| compound | space group | system | method | remark | bulk modulus B0 [GPa] | measured |
|---|---|---|---|---|---|---|
| AgHg2GaTe4 | I-42m | - | PET-OMat-S (machine-learned potential) | - | 35 | - |
| tetragonal Br5ClCs2Zr | I4mm | - | PET-OMat-S (machine-learned potential) | - | 7 | - |
| trigonal Mg2NiO3 | P-3m1 | - | SevenNet-l3i5 (machine-learned potential) | - | 163 | - |
| LiMg2La | Fm-3m | - | SevenNet-0 (machine-learned potential) | - | 30 | - |
| cubic FeMnSnV | F-43m | - | MACE-MPA-0 (machine-learned potential) | - | 150 | - |
| trigonal Mo2Pt2Se5Te3 | P3m1 | - | r2SCAN+rVV10 | - | 39 | - |
| tetragonal AlHg2LiSe4 | I-4 | - | PBEsol | - | 44 | - |
| In4B3P6Sb | R3m | - | PBEsol | - | 81 | - |
| orthorhombic Pd3Rh | Pmmn | - | r2SCAN | doubtful | 197 | - |
| Ti4CrN4 | I4/m | - | PET-OMat-S (machine-learned potential) | - | 181 | - |
| tetragonal Al3Cr4Hf | P4/mmm | - | PBEsol | - | 135 | - |
| rhombohedral MoN2Ti | R-3m | - | MACE-MPA-0 (machine-learned potential) | - | 278 | - |
| tetragonal BaCaPb | P4/nmm | - | r2SCAN | - | 27 | - |
| cotunnite-type H2Mg | - | - | PBEsol | - | 66 | H2Mg (P42/mnm): bulk modulus = 43 GPa (give or take 2, at room temperature) |
| tetragonal Ag2InSc3 | P4/mmm | - | r2SCAN | - | 83 | - |
| MgIn2S3 | P-3m1 | - | PET-OMat-S (machine-learned potential) | - | 59 | - |
| trigonal Al3As2In3Sb4 | P3m1 | same cell size and shape as Ga3Al3As2Sb4 | PBEsol | - | 79 | - |
| trigonal CGaMnMo | P-3m1 | - | PBEsol | - | 189 | - |
| orthorhombic CoGe8Pt | C222 | - | PET-OMat-S (machine-learned potential) | - | 74 | - |
| trigonal GeSi5Sn6 | P3m1 | - | PET-MAD-S 1.6 (machine-learned potential) | - | 56 | - |
| hexagonal CuLa3PbS7 | P63 | - | HSE06 | - | 47 | - |
| VCrB4 | Pmma | - | PBEsol | - | 280 | - |
| tetragonal Co2Hf2InIr2Zn | P-4m2 | - | PET-OMat-S (machine-learned potential) | - | 175 | - |
| Ga6AlAsSb6 | R3m | - | PET-OMAD-S (machine-learned potential) | - | 50 | - |